Compound  Symmetry  Case  observed  Method  Remark  Result
Cl$_3$Cu$_3$Te$_4$  C222$_1$  -  -  r2SCAN+rVV10  -  shear modulus 9 GPa; Young's modulus 22 GPa
Sr2TiSiN4  I-4  -  -  DFT-HSE06  -  theoretical band gap 3.87 eV
potassium magnesium carbonate  R$\bar{3}$m  -  bulk modulus 57 GPa (single crystal, synchrotron single-crystal XRD in a diamond-anvil cell)  AFQMC on the volume (with the RPA's size correction and r2SCAN+rVV10's curve)  -  volume by AFQMC 11.87 Å³ per atom; bulk modulus by AFQMC 53 GPa
Li5Zn2Al  R-3m  -  -  DFT-PBE  -  formation energy -0.17 eV/atom
Cs$_3$I$_7$Ni$_2$  Pmm2  -  -  r2SCAN+rVV10  -  largest atomic moment 1.43 μB; magnetisation 0.00 T; lead of parallel spins over the best other order -10 meV per magnetic atom
RbAgSe  P63/mmc  -  -  DFT-PBE  -  magnetic moment 0.00 μB/atom
SrMnN2  I-42d  -  -  DFT-PBEsol  -  formation energy -0.63 eV/atom
LuNaO$_2$  C2/c  -  -  DFT-r2SCAN  -  magnetic moment 0.00 μB/atom
AlCoMnPd  F$\bar{4}$3m  -  -  DFT-r2SCAN  -  largest atomic moment 3.63 μB; magnetisation 1.12 T; size of the spin polarisation at Fermi level 59 %; lead of parallel spins over the best other order 161.4 meV per magnetic atom
BiF$_6$Tl  R$\bar{3}$m  -  -  DFT-r2SCAN  -  volume 17.3 Å³/atom
Cl$_6$ReV  P$\bar{3}$1m  -  -  r2SCANh  -  theoretical band gap 1.30 eV
Cl$_4$I$_6$O$_7$S$_2$  P1  -  -  r2SCAN+D4  -  theoretical band gap 1.70 eV
AuMn$_4$Rh$_3$  I4/mmm  -  -  DFT-r2SCAN  -  density 10.54 g/cm³; cohesive energy 4.51 eV/atom; states at Fermi level 0.61 per eV per atom
Ag2PdCl5  P-1  gap: HSE06, wavelength: 589, thickness: 500  -  r2SCAN with independent particles and HSE06's gap, where absorption reaches 1 per μm  by direct transitions alone, 0.06 eV above the indirect gap  photon energy at which absorption reaches 1 per μm 0.69 eV
AsNi$_3$Sc$_2$  P6$_3$/mmc  -  -  DFT-PBE  -  density 6.59 g/cm³; energy above competing phases 72 meV/atom; cohesive energy 4.95 eV/atom; states at Fermi level 0.69 per eV per atom
LiNaS  P4/nmm  -  -  r2SCAN+rVV10  -  magnetic moment 0.00 μB/atom
Br$_2$F$_4$PbSn$_2$  C2/m  -  -  r2SCAN+rVV10  -  formation energy -1.97 eV/atom
zirconium monosilicide  Pnma  -  ZrSi (phase not stated): formation enthalpy -155 kJ/mol, or -0.802 eV/atom (298 K)  DFT-PBEsol  -  formation energy -1.02 eV/atom
Eu$_3$N$_7$W$_2$  I4/mmm  -  -  DFT-PBE  -  largest atomic moment 6.42 μB; magnetisation 1.30 T; size of the spin polarisation at Fermi level 94 %; lead of parallel spins over the best other order 33 meV per magnetic atom
Ag2HgBr4  Fd-3m  -  -  r2SCAN+rVV10  -  formation energy -0.46 eV/atom
Ga$_4$Se$_4$SnTe  R3m  -  -  DFT-HSE06  -  theoretical least direct gap 0.81 eV
C$_3$Re$_2$Ta$_3$  I4/mmm  -  -  DFT-PBE  -  formation energy -0.49 eV/atom
cubic perovskite thallium manganese fluoride  -  -  Néel temperature 76.5 K  r2SCAN+U fit to orders, Monte Carlo  -  Néel temperature by the fit to orders 66 K
cuprous chromite  P6$_3$/mmc  -  -  DFT-r2SCAN  -  magnetic moment 0.00 μB/atom